Simulation summary

1. PtBa3O4 (I4/mmm): hybrid DFT (HSE06) computed band gap 3.05 eV
2. AgSe6Cl2 (P-1): hybrid DFT (HSE06) computed band gap 0.55 eV
3. NaGe2O6As (C2/c): hybrid DFT (HSE06) computed band gap 4.63 eV
4. NiMg2SrF8 (Cmmm): hybrid DFT (HSE06) computed band gap 6.50 eV
5. K2CoSe2 (Ibam): hybrid DFT (HSE06) computed band gap 3.45 eV
6. RbAsSe2 (C2/c): hybrid DFT (HSE06) computed band gap 2.40 eV
7. SnCrO4 (I-4m2): hybrid DFT (HSE06) computed band gap 0.00 eV
8. gallium(III) oxide (Cmc21): hybrid DFT (HSE06) computed band gap 4.35 eV; vs observed: Ga2O3 (beta, monoclinic, C2/m): band gap 4.6 eV (powder, 300 K, diffuse reflectance)
9. LaCmPo6 (Amm2): hybrid DFT (HSE06) computed band gap 0.00 eV
10. MgMoPoO6 (P21212): hybrid DFT (HSE06) computed band gap 4.17 eV
11. Mg11Rh4In9 (Cmmm): DFT (r2SCAN) computed band gap 0.00 eV
12. Al2RhBa (Pnma): DFT (r2SCAN) computed band gap 0.00 eV
13. SrBaH3Br (P3m1): hybrid DFT (HSE06) computed band gap 3.03 eV
14. Na3CoF7 (Cm): hybrid DFT (HSE06) computed band gap 2.07 eV
15. Y2CS (R3m): hybrid DFT (HSE06) computed band gap 1.07 eV
16. Sr4V2O21Se6 (Fdd2): hybrid DFT (HSE06) computed band gap 4.15 eV; vs observed: band gap 2.66 eV (powder, UV-vis diffuse reflectance)
17. Ac2O2(SO4) (C2/c): hybrid DFT (HSE06) computed band gap 6.27 eV
18. In3Hf4Sc2N3 (C2/c): DFT (r2SCAN) computed band gap 0.00 eV
19. NpY2Li2S6 (C2/m): hybrid DFT (HSE06) computed band gap 2.88 eV
20. Fe4MoV5 (P4/mmm): DFT (r2SCAN) computed band gap 0.00 eV
21. C11H12N2O4S (P-1): r2SCAN+rVV10 computed band gap 2.90 eV
22. ZnCs6Br8 (R-3): hybrid DFT (HSE06) computed band gap 4.78 eV
23. C12H8N2O6S (Pmn21): hybrid DFT (HSE06) computed band gap 3.93 eV
24. hocartite (SnFeAg2S4): hybrid DFT (HSE06) computed band gap 1.71 eV
25. In2Ba3Ge4 (C2/m): hybrid DFT (HSE06) computed band gap 0.00 eV
26. CuSbSe (Pmn21): DFT (r2SCAN) computed band gap 0.00 eV
27. PdPtAuBi (F-43m): hybrid DFT (HSE06) computed band gap 0.00 eV
28. RhPd3Na4O8 (C2/m): hybrid DFT (HSE06) computed band gap 1.42 eV
29. CoLa6Ge2S14 (P3): DFT (r2SCAN) computed band gap 1.34 eV
30. Cs3PuP2O8 (C2/m): hybrid DFT (HSE06) computed band gap 3.79 eV
31. Al2AgLa (R-3m): DFT (r2SCAN) computed band gap 0.00 eV
32. NpIn2TlBr6 (R3): hybrid DFT (HSE06) computed band gap 3.17 eV